Calculated properties

We ran DFT-PBEsol on the (110) surface of 3C-carborundum (6.2 Å film, hydrogen-capped) and found that its ionization potential is 5.1 eV.

We ran PBE+D3(BJ) on the (100) surface of Li2CaGeO4 [I-42m] (12.8 Å film) and found that its ionization potential is 7.0 eV.

When the (110) surface of AlN [F-43m] (7.8 Å film) is calculated with DFT-PBE, the ionization potential is 5.5 eV. Experiment gives AlN (P63mc) an ionisation energy of 9.5 eV (air-exposed epitaxial film, unchanged after sputter and anneal, synchrotron ARUPS).

When the (001) surface of rock-salt zinc monoxide [#225] (8.5 Å film) is calculated with DFT-PBE, the ionization potential is 5.1 eV. As measured, ZnO (P63mc) has an ionisation energy of 8 eV (approximate).

We ran DFT (LDA) on the (110) surface of CuInTe2 [I-42d] (8.7 Å film) and found that its ionization potential is 4.9 eV.

When the (11-20) surface of ordered Mg$_{0.5}$Zn$_{0.5}$Se [#156] (10.2 Å film) is calculated with HSE06@PBE, the ionization potential is 6.6 eV.

We ran AM05 on the (010) surface of AlTaO4 [Pbcn] (11.3 Å film) and found that its ionization potential is 6.9 eV.

When the (001) surface of cesium strontium bromide [#62] (8.1 Å film) is calculated with HSE06@PBE, the ionization potential is 7.2 eV.

We ran PBEsol+D3(BJ) on the (100) surface of SeTe$_{5}$ [#3] (17.4 Å film) and found that its ionization potential is 4.9 eV.

When the (010) surface of dicopper tin trisulfide [#9] (5.7 Å film) is calculated with DFT-PBE, the ionization potential is 5.0 eV. In experiments on Cu2SnS3 (Cc), the ionisation energy is 5.18 eV (powder, photoemission yield spectroscopy).

We ran DFT-PBEsol on the (100) surface of NbPS$_{4}$ [#82] (8.4 Å film) (remark: doubtful: the cells may differ in a second way, such as a distortion that only some of them made, so their differences needn't come from the stated change) and found that its ionization potential is 5.9 eV.

When the (110) surface of thortveitite-type indium digermanate [#12] (15.9 Å film) is calculated with DFT-PBEsol, the ionization potential is 7.2 eV.

When the (100) surface of InN$_{6}$Sc$_{5}$ [#12] (14.3 Å film) is calculated with DFT-r2SCAN, the ionization potential is 3.5 eV.

When the (11-20) surface of ordered GaP$_{0.5}$As$_{0.5}$ [#156] (5.9 Å film) is calculated with HSE06@PBE, the ionization potential is 5.8 eV.

We ran PBE+D3(BJ) on a sheet of HfTi3N4Cl4 [Cmm2] (2 layers) (remark: doubtful) and found that its ionization potential is 6.5 eV.

We ran DFT (LDA) on an ultrathin sheet of O$_{2}$PbSn [#11] (2 layers) and found that its ionization potential is 4.3 eV.

We ran DFT (LDA) on the (010) surface of AsGa$_{3}$P$_{2}$ [#44] (11.7 Å film) and found that its ionization potential is 5.3 eV.

We ran DFT (LDA) on a sheet of Si6As5P (remark: doubtful) and found that its ionization potential is 5.5 eV.

We ran DFT-PBEsol on the (001) surface of Al$_{2}$O$_{7}$Si$_{2}$ [#15] (8.8 Å film) and found that its ionization potential is 7.0 eV.

We ran DFT-PBEsol on the (100) surface of MgZnO2 [Pmn21] (9.8 Å film) and found that its ionization potential is 5.8 eV.

When the (010) surface of MgSb$_{2}$Si [#33] (4.5 Å film) is calculated with PBE+D3(BJ), the ionization potential is 4.9 eV.

We ran rSCAN on a sheet of Al3BN4 and found that its ionization potential is 5.6 eV.

We ran PBE+D3 on the (110) surface of magnesium monoxide (6.0 Å film) and found that its ionization potential is 4.7 eV. Measurements on MgO (Fm-3m) find an ionisation energy of 9.1 eV (UPS).

We ran revTPSS on an ultrathin sheet of MoS$_{3}$Se$_{2}$TeW$_{2}$ (remark: doubtful) and found that its ionization potential is 5.1 eV.